Calculated properties

* AgP<sub>3</sub>Se<sub>6</sub> [C2]: r2SCAN+rVV10 formation energy -0.08 eV per atom
* Al<sub>3</sub>Cu<sub>2</sub> [P6<sub>3</sub>/mmc]: r²SCAN formation energy -0.10 eV per atom
* AuAgCa<sub>2</sub>O<sub>4</sub> [Cmce]: r²SCAN formation energy -1.76 eV per atom
* PdTl<sub>2</sub>As<sub>4</sub>Se<sub>6</sub>S<sub>2</sub> [Cm]: r2SCAN+rVV10 formation energy -0.24 eV per atom
* Be<sub>3</sub>Ta [R-3m]: r²SCAN formation energy -0.26 eV per atom
* VCuCs<sub>2</sub>O<sub>5</sub> [P2<sub>1</sub>/m]: r2SCAN+U formation energy -1.83 eV per atom
* AgSbTe<sub>2</sub> (silver antimony telluride) [P-42<sub>1</sub>m]: r2SCAN+rVV10 formation energy -0.05 eV per atom [lab value: AgSbTe2 (Fm-3m): formation enthalpy = -0.115 eV/atom (298 K, EMF)]
* CuV2S4 [F-43m]: r²SCAN formation energy -1.00 eV per atom
* Ti<sub>8</sub>C<sub>4</sub>Bi [C2/m]: r²SCAN formation energy -0.73 eV per atom
* Ni17BeGe6 [P4/nmm]: r²SCAN formation energy -0.25 eV per atom
* Y<sub>2</sub>Bi<sub>12</sub>O<sub>26</sub>Te<sub>5</sub>Se<sub>2</sub> [Fmm2]: r2SCAN+rVV10 formation energy -1.52 eV per atom
* GaInMgTe<sub>2</sub>Se<sub>2</sub> [C2]: r²SCAN formation energy -0.76 eV per atom
* Cu<sub>8</sub>La<sub>3</sub>Ca<sub>5</sub>O<sub>16</sub> [P4/mmm]: r2SCAN+U formation energy -2.19 eV per atom
* Bi<sub>2</sub>PbSe<sub>4</sub> [R-3m], NSP calculation: r2SCAN+rVV10 formation energy -0.50 eV per atom
* GaCdAsTe [R3m]: HSE formation energy -0.39 eV per atom
* Bi<sub>2</sub>PbZnCs<sub>4</sub>Te<sub>2</sub> [Pccm]: HSE formation energy -0.66 eV per atom
* Al<sub>2</sub>Te<sub>5</sub> [I4/m]: r2SCAN+rVV10 formation energy -0.38 eV per atom
* ZnLa<sub>2</sub>RaTe<sub>5</sub> [I4/mcm]: r²SCAN formation energy -1.60 eV per atom
* beta-Sr2SiO4 [P21/c]: r²SCAN formation energy -3.30 eV per atom [lab value: formation enthalpy = -3.448 eV/atom (monoclinic)]
* BaTaVO6 [Pmc21]: r2SCAN+rVV10 formation energy -3.04 eV per atom
* HfSc<sub>2</sub>Se<sub>6</sub> [P-31m]: r2SCAN+rVV10 formation energy -1.46 eV per atom
* IrBeSbSe<sub>2</sub> [Pca2<sub>1</sub>]: r2SCAN+rVV10 formation energy -0.64 eV per atom
* ilmenite-type sodium niobium oxide [R-3]: r2SCANh formation energy -2.75 eV per atom [lab value: NaNbO3 (orthorhombic, Pbcm): formation enthalpy = -2.668 eV/atom (298 K)]
* MoO(OH) [R3m]: r2SCAN+U formation energy -1.62 eV per atom
* CuBe4 [I4/m]: r²SCAN formation energy -0.05 eV per atom
* willemite-II silicon nitride: r²SCAN formation energy -1.18 eV per atom [lab value: Si3N4 (P63): formation enthalpy = -828 kJ/mol, or -1.226 eV/atom (powder, 298.15 K, fluorine combustion calorimetry)]
* Bi<sub>3</sub>Sr<sub>5</sub>O<sub>12</sub> [P-1]: r²SCAN formation energy -2.15 eV per atom
* Li2TiMoO6 [R3]: r²SCAN formation energy -2.57 eV per atom
* ScBr<sub>3</sub> (scandium tribromide) [R-3c]: GGA-PBEsol formation energy -1.65 eV per atom [lab value: ScBr3 (R-3): formation enthalpy = -751 kJ/mol, or -1.95 eV/atom (298 K)]
* MgCoAlO4 [P4122]: r2SCAN+U formation energy -2.56 eV per atom
* Cd<sub>2</sub>PI [Pna2<sub>1</sub>]: r2SCAN+rVV10 formation energy -0.35 eV per atom
* Ni<sub>3</sub>B (trinickel boride) [R-3c]: r²SCAN formation energy -0.07 eV per atom [lab value: Ni3B (orthorhombic, Pnma): formation enthalpy = -88.9 kJ/mol (298 K)]